- FeOCl-type TiNBr: r2SCAN+D4 mass per unit volume 4.25 g cm⁻³
- TiAsS (space group Immm, #71), (011)-oriented surface: GGA-PBE surface formation energy 0.39 J/m^2
- W5Si3 (space group I4/mcm), (211) surface: r²SCAN surface formation energy 2.45 J/m^2
- hBN with C on B(0,-1) B(0,0) B(1,0) N(-1,-2) N(0,-1) N(0,-2) at (−1, −1)% strain: r2SCAN Berry phase and orbital centroids difference dipole moment 14.0 D
- Rh3Au/Os(0001) at −2% strain, 110 °C, 10000 Pa: RPBE minimum energy change for swapping with a second-layer atom 0.88 eV, E<sub>a</sub>(O + H) 1.29 eV
- CaCu5-type Cu<sub>5</sub>La (space group P6/mmm, #191), H in an interstitial position: r²SCAN binding energy for single-H insertion 0.20 eV, volume occupied by a single inserted H atom 2.4 Å^3, change in total magnetization of the cell upon insertion of one H atom 0.00 μB
- MoSe2: monolayer MoSe2 with 3 H added and 2 Se removed, structure 9f8c53: our DFT code (PBEsol) energy change from the start -2.60 eV
- GaZr<sub>2</sub> (space group I4/mcm, #140): r²SCAN cell volume per atom 20.3 A^3/atom [experiment: volume = 20.39 Å³/atom (diffraction)]
- three-coordinated O vacancy next to Ti and Y dopants in the polar phase of HfO<sub>2</sub> (Δμ(O) = −4.5 eV): VASP (HSE06 single points, Freysoldt) vertical trap depth of the first electron 3.73 eV, E<sub>bind</sub> 1.04 eV
- SnSe doped to 10^19.6 cm⁻³ with sodium and grown at 700 °C in 10^0 bar of hydrogen with the anion chemical potential a fraction 1 of the way from the anion-poor to the anion-rich limit: VASP (PBEsol) (remark: in holes, at the solubility limit) doping limit in cm⁻³ (log10) 20.87
- PdBa<sub>2</sub>H (space group P4/mmm, #123): r²SCAN cell volume per atom 31.3 A^3/atom
- Re<sub>6</sub>Te<sub>3</sub>Se<sub>8</sub> (space group P1, #1): r2SCAN+rVV10 cell volume per atom 24.8 A^3/atom
- LaPdBi (space group F-43m): r²SCAN theoretical direct band gap 0.60 eV
- Si: the Si(001) surface with 2 P and 2 H added, structure 7e225c: our DFT code (PBEsol) energy change from the start 0.04 eV
- Os3Au/Os(0001), 225 °C, 1000 Pa: RPBE (remark: counted from water less hydrogen) O adsorbate energy -0.30 eV
- ErCu2P2 (space group P-3m1): r²SCAN (remark: 4f moments left out) magnetic moment 0.00 μB per atom